DFT results

| formula | symmetry | system | functional | remark | bulk elastic modulus [GPa] | observed |
|---|---|---|---|---|---|---|
| Ga4P2AsSb | P-42m | - | GGA-PBE | - | 63 | - |
| NaLi2O3 | Amm2 | - | MACE-MPA-0 (machine-learned potential) | - | 46 | - |
| GdNaInHg | P4/nmm | - | PET-OMat-S (machine-learned potential) | - | 38 | - |
| Ca3VO4 | Pm-3m | - | GGA-PBEsol | - | 130 | - |
| Ru4Ge3Sn | R3 | - | PET-OMat-S (machine-learned potential) | - | 157 | - |
| Cd3ZnTe4 | Pm | - | PET-MAD-S 1.6 (machine-learned potential) | - | 40 | - |
| Nb4CN3 | Pm-3m | - | GGA-PBEsol | - | 332 | - |
| GeSi4C5 | R3m | - | PET-OMat-S (machine-learned potential) | - | 199 | - |
| InP | - | - | PBE+D3(BJ) | - | 66 | bulk modulus = 71.1 GPa (zincblende, 300 K, derived from measured elastic constants, ultrasonic wave velocity) |
| FeCoPt2 | Pmmm | - | SevenNet-0 (machine-learned potential) | - | 218 | - |
| brucite-type MnH2O2 | - | - | DFT-LDA | not the ground state | 71 | bulk modulus = 37 GPa (CdI2-type layered hydroxide, high-pressure powder XRD) |
| cubic CsGeI3 | - | - | GGA-PBE | - | 18 | - |
| Ge | Cmcm | - | GFN1-xTB (tight binding) | - | 61 | Ge (Fd-3m): bulk modulus = 77.2 GPa (isothermal) |
| CoMnSb | I-4m2 | - | MACE-MPA-0 (machine-learned potential) | not the ground state | 116 | - |
| In2GaN3 | P3m1 | - | MACE-MPA-0 (machine-learned potential) | - | 122 | - |
| NiNaF3 | Pm-3m | same cell size and shape as NiHgF3 | MACE-MPA-0 (machine-learned potential) | - | 59 | - |
| CdZnSe2 | P3m1 | - | PET-OMat-S+D3(BJ) (machine-learned potential) | - | 55 | - |
| Ta | Im-3m | - | r2SCAN meta-GGA | - | 202 | bulk modulus = 191 GPa (bcc) |
| CaLaTa2O6 | Fm-3m | - | GGA-PBE | - | 190 | - |
| PdNiSn2 | P21/m | - | PET-OMat-S (machine-learned potential) | - | 88 | - |
| A-type Y2O3 | P-3m1 | - | r2SCAN+D3(BJ) | - | 155 | Y2O3 (C-type cubic bixbyite, Ia-3): bulk modulus = 147 GPa (powder, high-pressure XRD) |
| PbGe9 | Imm2 | - | PET-OMat-S (machine-learned potential) | - | 50 | - |
| PtMgPb | Imma | - | PET-OMAD-S (machine-learned potential) | - | 74 | - |
| Ti3SeS2 | P-6m2 | - | PET-OMat-S (machine-learned potential) | - | 126 | - |
| CsPbF2I | Pmmm | - | PET-MAD-S 1.6 (machine-learned potential) | - | 26 | - |
| Hg5Se2Te3 | R3m | - | PET-MAD-S 1.6 (machine-learned potential) | - | 41 | - |
| Ir2GaSb | P-6m2 | - | PET-MAD-S 1.6 (machine-learned potential) | - | 159 | - |
| Sc2InHf2N5 | R-3m | - | MACE-MPA-0 (machine-learned potential) | - | 141 | - |
| CuNbO3 | R-3 | - | MACE-MPA-0+D3(BJ) (machine-learned potential) | - | 129 | - |
| Zn2SeTe | P3m1 | - | AM05 | - | 61 | - |
| CuH4CoO4 | P-1 | - | rVV10 | - | 54 | - |
| CoFePtNi | Pmmm | - | SevenNet-l3i5 (machine-learned potential) | - | 203 | - |